DFT-r2SCAN run on B6NP5 (Pmm2), -3% biaxial strain in the (001) plane finished: onset energy of strong light absorption (abs. coeff. 10/μm) = 3.727 eV, reflectance at 589 nm = 26.32 %, 589 nm refractive index = 3.107, extinction coefficient κ (λ = 589 nm) = 0.014, 193 nm refractive index = 4.250, extinction coefficient κ (λ = 193 nm) = 2.550
DFT-PBEsol run on TiMnCo₄Sn₂ (P4/nmm) finished: E_form = -0.26 eV/atom
mBEEF run on Ir₄Rh₅Ni (P4/mmm) finished: average DOS within approximately ±0.2 eV of the Fermi level = 1.139 states/eV per atom
PET-OMat-S (machine-learned potential) run on Mn₂P (P6₃/mmc) finished: shear modulus (VRH average) = 88.53 GPa, aggregate Young's modulus Y (VRH) = 223.5 GPa, elastic constant C11 = 245.8 GPa, elastic constant C12 = 97.12 GPa, elastic constant C13 = 110.5 GPa, elastic constant C33 = 288.2 GPa
SevenNet-l3i5 (machine-learned potential) run on Lu2Sc6SbAs7 (Imm2) finished: K0 = 77 GPa
DFT-HSE06 run on MgCd3S2Se2 (R3m) finished: atomic volume = 21.0 Å^3/atom
rMS-RPBEl run on Ti4NbCo5 (P4/mmm), at 12 GPa finished: calculated energy band gap = 0.00 eV
rVV10 run on C₁₀H₁₅N₃S₈ (P1) finished: calculated energy band gap = 1.41 eV
DFT-PBEsol run on CsErO₂ (R3̄m), same cell size and shape as CsScO₂ finished: magnetic moment per atom = 0.75 μB per atom
optB86b-vdW run on LuZnGe (P6₃/mmc), same cell size and shape as LaZnGe finished: average DOS within approximately ±0.2 eV of the Fermi level = 0.449 states/eV per atom
rMS-RPBEl run on CaSnS₂ (P4/nmm), initially P21/m finished: E_form = -1.19 eV/atom
DFT-r2SCAN run on TiMnV4Mo2 (Pmmn), -2.4% biaxial strain in the (001) plane finished: lattice parameter along the a axis = 2.945 Å, cell length b = 4.277 Å, unit-cell parameter c = 17.27 Å, ρ_calc = 7.610 g cm⁻³, average nearest-neighbor distance = 2.543 Å, d_min(Ti–first shell) = 2.597 Å
DFT-r2SCAN run on N (Immm), P = 6 GPa (remark: doubtful) finished: directionally averaged hole effective mass (harmonic mean) = 2.990 m0
DFT-PBEsol run on RuCo2PdNi4 (Pmmm) finished: average DOS within approximately ±0.2 eV of the Fermi level = 1.640 states/eV per atom, spin polarization around the Fermi energy = -32.45 %, maximum local spin moment = 1.445 μB, magneto-crystalline anisotropy energy per atom (positive values indicate an easy axis) = -0.025 meV/atom, magnetocrystalline anisotropy energy density (positive for an easy axis) = -0.353 MJ/m³, orbital contribution to the magnetic moment of the most magnetic element = 0.079 μB
DD-PBE0 run on CdPb₄Se₅ (I4/mmm), biaxially strained by +2% in the (110) plane, cell otherwise fixed finished: calculated direct gap Eg,dir = 0.972 eV
rev-vdW-DF2 run on SbPSe (P4/nmm) (remark: doubtful) finished: average DOS within approximately ±0.2 eV of the Fermi level = 0.459 states/eV per atom
r2SCAN+D3(BJ) run on CaZnAsI (R3̄m) finished: me* = 0.15 m0
DFT-PBEsol run on ScTiTaO₆ (P3̄1c) finished: directionally averaged hole effective mass (harmonic mean) = 1.113 m0, shear modulus (VRH average) = 91.47 GPa, aggregate Young's modulus Y (VRH) = 235.3 GPa, elastic constant C11 = 360.2 GPa, elastic constant C12 = 162.8 GPa
HISS run on Pb₄SnSTe₄ (I4mm) finished: calculated direct gap Eg,dir = 0.610 eV
DFT-r2SCAN run on Ba₃CoNb₂O₉ (P3̄m1) finished: magnetic moment per atom = 0.20 μB per atom; vs measured: saturation moment per atom = 0.14 μB (powder, in a saturating field, 0.64 K, high-field VSM)
DFT-PBEsol run on Ta2Zn (Fmmm) finished: transverse elastic wave velocity in the polycrystal = 2.119 km/s, elastic-constant Debye temperature TD = 278.1 K
MS1 run on Na2FeC5N6H4O3 (Pnnm), -2% biaxial strain in the (001) plane (remark: doubtful) finished: directionally averaged hole effective mass (harmonic mean) = 5.472 m0
DFT-r2SCAN run on titanite-type CaGe₂O₅ (C2/c), [100], [010] shear strain component = +5.4% finished: me* = 0.35 m0
DFT-r2SCAN run on Zr2CoSi2 (C2/m), -1.5% uniaxial strain along [001] finished: lattice parameter along the a axis = 9.894 Å, cell length b = 3.889 Å, unit-cell parameter c = 9.298 Å, ρ_calc = 6.266 g cm⁻³, average nearest-neighbor distance = 2.458 Å, d_min(Co–first shell) = 2.262 Å
DFT-r2SCAN run on Sc₅HfMn₄ (P4/mmm) finished: K0 = 65 GPa
LAK run on Lu₆CN₂ (C2/m) (remark: doubtful: it includes the strain energy of another functional's geometry) finished: E_form = -0.96 eV/atom
N12 run on TiNi₂Pt (P4/mmm), (001) in-plane biaxial strain of +3% (remark: doubtful: the average over energy may be far from the value at the Fermi level itself, and can even change the other way) finished: average DOS within approximately ±0.2 eV of the Fermi level = 0.799 states/eV per atom
MS2 run on hcp Ru (P6₃/mmc) finished: atomic volume = 13.4 Å^3/atom; vs measured: volume = 13.57 Å³/atom (diffraction)
DFT-PBEsol run on CaCd₂P₂ (P3̄m1), (0001) in-plane biaxial strain of -1% finished: strain perpendicular to the (0001) plane = 0.714 %
r2SCAN+rVV10 run on Bi₃PTe₆ (R3m) finished: E_form = -0.11 eV/atom
DFT-r2SCAN run on K₂SrMnV₂O₈ (P3̄m1) finished: maximum local spin moment = 4.459 μB
DFT-r2SCAN run on ordered ZnSe₀.₂₅Te₀.₅S₀.₂₅ (Cm), uniaxial [001] strain of -0.8% finished: me* = 0.16 m0